PBE predicts that tetragonal AgSrN (silver strontium nitride) (space group P42/mmc) has an elastic modulus C44 of 25.23 GPa, a Voigt-Reuss-Hill Poisson ratio ν_VRH of 0.285, a longitudinal acoustic velocity (polycrystalline average) of 4.448 km s⁻¹, an aggregate shear-wave velocity V_S of 2.438 km s⁻¹ and a Debye temperature (elastic) of 297.1 K.
PBE gives cubic copper (space group Fm-3m) an elastic modulus C44 of 78.63 GPa, a Voigt-Reuss-Hill Poisson ratio ν_VRH of 0.338, a longitudinal acoustic velocity (polycrystalline average) of 4.845 km s⁻¹, an aggregate shear-wave velocity V_S of 2.398 km s⁻¹ and a Debye temperature (elastic) of 350.0 K. In experiments on it, the C44 is 75.4 GPa (at room temperature, by averaging published measurements, on single crystals), the Poisson's ratio is 0.34 (fcc, 293 K), the longitudinal speed of sound is 4.7 km/s (polycrystal, 293 K), the transverse speed of sound is 2325 m/s (fcc) and the Debye temperature is 343 K (fcc).
PET-OMat-S (machine-learned potential) predicts that Y4Ga3AlN8 (space group P3m1) has an elastic modulus C44 of 28.83 GPa, a Voigt-Reuss-Hill Poisson ratio ν_VRH of 0.342, a longitudinal acoustic velocity (polycrystalline average) of 6.078 km s⁻¹, an aggregate shear-wave velocity V_S of 2.982 km s⁻¹ and a Debye temperature (elastic) of 405.6 K.
PET-OMat-S (machine-learned potential) predicts that TaNbC2 (space group R-3m) has an elastic modulus C44 of 206.1 GPa, a Voigt-Reuss-Hill Poisson ratio ν_VRH of 0.260, a longitudinal acoustic velocity (polycrystalline average) of 6.959 km s⁻¹, an aggregate shear-wave velocity V_S of 3.965 km s⁻¹ and a Debye temperature (elastic) of 584.1 K.
MACE-MPA-0 (machine-learned potential) gives CuAu-I ordered InGaAs2 (space group P-4m2) an elastic modulus C44 of 36.40 GPa, a Voigt-Reuss-Hill Poisson ratio ν_VRH of 0.307, an empirical Vickers hardness estimate of 3.714 GPa, a longitudinal acoustic velocity (polycrystalline average) of 4.131 km s⁻¹, an aggregate shear-wave velocity V_S of 2.179 km s⁻¹ and a Debye temperature (elastic) of 242.4 K.
SevenNet-l3i5+D3(BJ) (machine-learned potential) gives rhombohedral Al5P2As3 (space group R3m) an elastic modulus C44 of 29.62 GPa.
PET-OMat-S (machine-learned potential) predicts that hexagonal HfSiC2 (space group P63mc) has an elastic modulus C44 of 27.36 GPa.
MACE-MPA-0 (machine-learned potential) gives Zr2HF (space group P-4m2) (remark: doubtful: it relaxed to a cell whose proportions differ from the given one's by over 8%) an elastic modulus C44 of 38.62 GPa, a Voigt-Reuss-Hill Poisson ratio ν_VRH of 0.400, a longitudinal acoustic velocity (polycrystalline average) of 5.287 km s⁻¹, an aggregate shear-wave velocity V_S of 2.158 km s⁻¹ and a Debye temperature (elastic) of 295.4 K.
MACE-MPA-0 (machine-learned potential) predicts that tetragonal Fe-Co-Pd compound Fe3Co2Pd7 (space group P-4m2) has an elastic modulus C44 of 108.5 GPa, a Voigt-Reuss-Hill Poisson ratio ν_VRH of 0.304, a longitudinal acoustic velocity (polycrystalline average) of 5.279 km s⁻¹, an aggregate shear-wave velocity V_S of 2.804 km s⁻¹ and a Debye temperature (elastic) of 386.0 K.
PET-OMat-S (machine-learned potential) gives trigonal InGaP2 (indium gallium phosphide) (space group P3m1) an elastic modulus C44 of 31.74 GPa, a Voigt-Reuss-Hill Poisson ratio ν_VRH of 0.261, an empirical Vickers hardness estimate of 5.633 GPa, a longitudinal acoustic velocity (polycrystalline average) of 5.161 km s⁻¹, an aggregate shear-wave velocity V_S of 2.936 km s⁻¹ and a Debye temperature (elastic) of 338.5 K.
SevenNet-l3i5 (machine-learned potential) gives rhombohedral Bi2PbSnO6 (bismuth lead tin oxide) (space group R-3) an elastic modulus C44 of 28.97 GPa, a Voigt-Reuss-Hill Poisson ratio ν_VRH of 0.298, a longitudinal acoustic velocity (polycrystalline average) of 3.500 km s⁻¹, an aggregate shear-wave velocity V_S of 1.877 km s⁻¹ and a Debye temperature (elastic) of 242.9 K.
MACE-MPA-0 (machine-learned potential) gives Mg3Si2GeP6 (space group P31m) an elastic modulus C44 of 15.57 GPa, a Voigt-Reuss-Hill Poisson ratio ν_VRH of 0.364, a longitudinal acoustic velocity (polycrystalline average) of 5.522 km s⁻¹, an aggregate shear-wave velocity V_S of 2.551 km s⁻¹ and a Debye temperature (elastic) of 304.7 K.
MEAM (force field) predicts that tetragonal Ni-Fe-Co compound NiFeCo (space group I4mm) has an elastic modulus C44 of 84.79 GPa, a Voigt-Reuss-Hill Poisson ratio ν_VRH of 0.338, a longitudinal acoustic velocity (polycrystalline average) of 5.821 km s⁻¹, an aggregate shear-wave velocity V_S of 2.880 km s⁻¹ and a Debye temperature (elastic) of 428.4 K. In the lab, NiFeCo (Fm-3m) shows a Poisson's ratio of 0.35 (polycrystal).
EAM (force field) predicts that tetragonal Fe-Co-Pt-Ni compound Fe2Co2PtNi3 (space group P4mm) has an elastic modulus C44 of 101.7 GPa.
EAM (force field) gives Fe12Pt3Pd (space group I4/mmm) an elastic modulus C44 of 83.84 GPa, a Voigt-Reuss-Hill Poisson ratio ν_VRH of 0.379, a longitudinal acoustic velocity (polycrystalline average) of 4.193 km s⁻¹, an aggregate shear-wave velocity V_S of 1.852 km s⁻¹ and a Debye temperature (elastic) of 271.0 K.
PET-OMAD-S (machine-learned potential) gives WTeS6 (space group R-3) an elastic modulus C44 of 49.03 GPa, a Voigt-Reuss-Hill Poisson ratio ν_VRH of 0.364, a longitudinal acoustic velocity (polycrystalline average) of 3.930 km s⁻¹, an aggregate shear-wave velocity V_S of 1.819 km s⁻¹ and a Debye temperature (elastic) of 223.2 K.
SevenNet-l3i5+D3(BJ) (machine-learned potential) predicts that rhombohedral LuAl3O6 (lutetium aluminum oxide) (space group R-3) has an elastic modulus C44 of 91.66 GPa.
PET-MAD-S 1.6 (machine-learned potential) gives trigonal magnesium germanium nitride (space group P3m1) an elastic modulus C44 of 66.60 GPa.
PET-OMat-S (machine-learned potential) predicts that hexagonal titanium arsenide (space group P63/mmc) (input structure in space group P63/mmc) has an elastic modulus C44 of 111.9 GPa, a Voigt-Reuss-Hill Poisson ratio ν_VRH of 0.256, a longitudinal acoustic velocity (polycrystalline average) of 5.979 km s⁻¹, an aggregate shear-wave velocity V_S of 3.424 km s⁻¹ and a Debye temperature (elastic) of 436.6 K.
PET-OMat-S (machine-learned potential) gives TaMo2N3 (space group P-6m2) an elastic modulus C44 of 261.7 GPa.
PBE gives trigonal BAl2NP2 (space group P3m1) (remark: doubtful) an elastic modulus C44 of 51.01 GPa, a Voigt-Reuss-Hill Poisson ratio ν_VRH of 0.248, an empirical Vickers hardness estimate of 9.969 GPa, a longitudinal acoustic velocity (polycrystalline average) of 8.530 km s⁻¹, an aggregate shear-wave velocity V_S of 4.939 km s⁻¹ and a Debye temperature (elastic) of 671.0 K.
LDA gives rhombohedral In2TeSe (space group R3m) (remark: doubtful) an elastic modulus C44 of 9.84 GPa and a Voigt-Reuss-Hill Poisson ratio ν_VRH of 0.280.
LDA predicts that rhombohedral InPO3 (space group R3m) has an elastic modulus C44 of -0.36 GPa.
r²SCAN+rVV10 gives W (space group Im-3m) an elastic modulus C44 of 150.0 GPa, a Voigt-Reuss-Hill Poisson ratio ν_VRH of 0.291, a longitudinal acoustic velocity (polycrystalline average) of 5.322 km s⁻¹, an aggregate shear-wave velocity V_S of 2.888 km s⁻¹ and a Debye temperature (elastic) of 383.4 K. Experiment gives it a C44 of 160.72 GPa (bcc, single crystal, 300 K), a Poisson's ratio of 0.284 (bcc), a longitudinal speed of sound of 5410 m/s, a transverse speed of sound of 2.86 km/s (298 K) and a Debye temperature of 400 K (low-temperature value).